Q: What does DFT (PBEsol) give for Fe₂CoNi [P6̄m2]?
A: The volume is 10.6 Å³ per atom.

Q: What does Tersoff (force field) give for Ge₃Si₅ [Amm2]?
A: The volume is 21.0 Å³ per atom.

Q: What does SevenNet-0 (machine-learned potential) give for Cs₃CoF₆ [Fm3̄m] (remark: not the ground state)?
A: The volume is 21.1 Å³ per atom.

Task: estimate the SevenNet-l3i5 (machine-learned potential) result for TiSi2O6 [C222].
Answer: volume 16.0 Å³ per atom

Q: What does PET-OMAD-S (machine-learned potential) give for HfZr₃C₃N [R3m] (+0.8% (0001) biaxial strain)?
A: The volume is 12.5 Å³ per atom.

Q: What does SevenNet-0 (machine-learned potential) give for tetragonal PtS (-2% (001) biaxial strain)?
A: The volume is 18.7 Å³ per atom.
In the lab, unstrained PtS (P42/mmc) shows a volume of 18.36 Å³/atom (diffraction).

Q: What does PBE+U give for MnBi₂O₄ [P4/ncc]?
A: The volume is 16.8 Å³ per atom.

Task: estimate the DFT (PBE) result for Cs2BrI [P4/mmm] (-1.5% biaxial strain in the (001) plane).
Answer: volume 45.3 Å³ per atom

Q: What does DFT (r2SCAN) give for Fe₆Co₅Ni [Cmmm] (+1% (001) biaxial strain)?
A: The volume is 11.5 Å³ per atom.

Q: What does PBE+D3(BJ) give for HfMo2ReS8 [P3m1]?
A: The volume is 18.2 Å³ per atom.

Q: What does DFT (PBE) give for Ti₇Cu₃Al₄ [P4mm]?
A: The volume is 15.4 Å³ per atom.

Q: What does PET-MAD-S 1.6 (machine-learned potential) give for Cd₂SeTe [P4/mmm]?
A: The volume is 25.7 Å³ per atom.